Simulation summary

1. orthorhombic Zr2NiAu in Pmc21, orthorhombic: PBEsol+DMFT calculated electronic band gap 0.00 eV
2. Sn2PtTe6 in P-3m1, -3.6% biaxial strain in the (10-10) plane, other dimensions held: DFT (LDA) density of states within about 0.2 eV of the Fermi energy 0.480 states/eV per atom
3. orthorhombic Ta in Cccm, orthorhombic: r2SCAN+SOC V/N 18.4 Å^3/atom [measured: Ta (P-421m): volume 18.41 Å³/atom (diffraction)]
4. rhombohedral RuAlO3 in R-3, rhombohedral: DFT-HSE06 magnetic moment 0.20 μB per atom
5. triclinic C18H4Cl4As4S4 in P-1, triclinic: HSE06+D3(BJ) (remark: doubtful) direction-averaged hole mass m_h (harmonic mean) 2.372 m_e
6. monoclinic LaCN2Cl in P21/m, monoclinic, biaxially strained by -1.2% in the (001) plane: DFT-PBEsol lowest zone-center optical phonon frequency (negative if imaginary) 78.61 cm⁻¹, mean clamped-ion dielectric constant 4.920, long-wavelength refractive index n_∞ averaged over polarisation directions 2.218
7. Ca2ZnWO6 in I4/m, on the lattice of Sr2ZnWO6: DFT-PBEsol (remark: doubtful) effective mass of electrons 2.20 m_e
8. orthorhombic Cu3Ge, [100] axis strained uniaxially by -1%: SOGGA11 density of states within about 0.2 eV of the Fermi energy 0.282 states/eV per atom
9. TaCo in Pm-3m, -3% biaxial strain in the (001) plane, other dimensions held: DFT (LDA) (remark: not the ground state) calculated electronic band gap 0.00 eV
10. tetragonal AlHf2NbO8 in I-4m2, tetragonal, biaxially strained by -2.4% in the (001) plane: SCAN calculated electronic band gap 2.82 eV
11. monoclinic FeGaI6 in Cm, monoclinic: rev-vdW-DF2 ΔE_f -0.58 eV atom⁻¹
12. Ba7GaBi2O2 in I4/mmm: DFT-r2SCAN density of states within about 0.4 eV of the Fermi energy 0.458 states/eV per atom
13. monoclinic K3MgZn2Sb3O12 in C2, monoclinic: DFT-HSE06 (remark: doubtful: it includes the strain energy of another functional's geometry) ΔE_f -1.58 eV atom⁻¹
14. tetragonal SrNi3O4 in P4/mmm, tetragonal: DFT-r2SCAN (remark: doubtful) spin polarization near the Fermi level -76.12 %
15. As4S3Te3 in Cm, on the lattice of Sb4S3Te3: rev-vdW-DF2 average nearest-neighbour interatomic distance 2.553 Å, mean bond length between the As site and its 6 nearest neighbours 2.891 Å
16. tetragonal MnTaMoIr in P42/mmc, tetragonal: rVV10 magnetic moment 0.77 μB per atom